At the DFT (PBEsol) level, CdGePSb in I2_12_12_1, #24 (on the lattice of CdGePAs) (remark: doubtful: the gap is so narrow that the bands may be inverted) shows a m_e* of 0.05 mₑ.
According to r2SCAN meta-GGA, MgScSi6 in P4/mmm, #123 has a density of 3.175 g/cm³, a mean nearest-neighbour (NN) spacing of 2.734 angstrom, a cell length a of 5.609 angstrom, a unit cell dimension c of 3.952 angstrom and a mean bond length between the Si site and its 12 nearest neighbours of 2.802 angstrom.
According to vdW-DF-cx, As4IrRh3Ti4 in P-43m, #215 has a hole effective mass (harmonic mean over directions) of 0.528 mₑ.
Experimentally, F4Ge (I-43m) at ambient pressure has a volume of 16.50 Å³/atom (diffraction). According to HSE06+D3, F4Ge in I-43m, #217 (at 2 GPa) (remark: doubtful: two programs disagree under rev-vdW-DF2) has an atomic volume of 14.2 Å³/atom.
According to HSE06 hybrid DFT, GeMg2Ru4Zr in P4/mmm, #123 has a bulk modulus K of 182 GPa.
At the HSE06 hybrid DFT level, I6InPbSc in P312, #149 shows a m_e* of 2.28 mₑ.
At the TM level, In4B2N3As3 in P3m1 (remark: doubtful: it includes the strain energy of another functional's geometry) shows a ΔH_f of 0.36 eV per atom.
At the DFT (PBEsol) level, InN2Sc in P3m1, #156 shows an atomic volume of 14.5 Å³/atom.
According to HSE06 hybrid DFT, SrCF in C2/m has an atomic volume of 17.9 Å³/atom.
According to HSE06 hybrid DFT, In3BP3As in Amm2 has a theoretical bandgap energy of 0.41 eV.
At the DFT-LDA level, O8Pt3 in R-3, #148 (+2% biaxial strain in the (0001) plane) shows a DOS near E_F (about ±0.4 eV) of 0.640 states/eV per atom, an energy relative to the unstrained structure of 8.240 meV per atom and an average in-plane normal stress (+ tensile, − compressive) of 5.658 GPa.
According to DFT (PBEsol), Ba2Bi2O7 in C2/m, #12 (remark: doubtful) has a hole effective mass (harmonic mean over directions) of 2.343 mₑ.
According to DFT (PBEsol), La2CuN3 in Immm (+2.4% biaxial strain in the (100) plane, other dimensions held) has a DOS near E_F (about ±0.2 eV) of 0.693 states/eV per atom, a largest atomic spin magnetic moment of 0.098 μB, an energy relative to the unstrained structure of 18.52 meV per atom and an average in-plane normal stress (+ tensile, − compressive) of 7.926 GPa.
According to OFR2, AlCoPtTi in F-43m, #216 has a DOS near E_F (about ±0.2 eV) of 0.298 states/eV per atom, a mean Fermi speed of 2.691 10⁵ m/s, a spin polarisation of the electronic states near the Fermi level of 51.39 % and a largest atomic spin magnetic moment of 1.520 μB.
According to r2SCAN meta-GGA, Au8Pt in I4/mmm, #139 has a theoretical bandgap energy of 0.00 eV.
At the DFT-LDA level, Ta4SnC2Te in P-6m2 (remark: doubtful: it includes the strain energy of another functional's geometry) shows a ΔH_f of -0.38 eV per atom.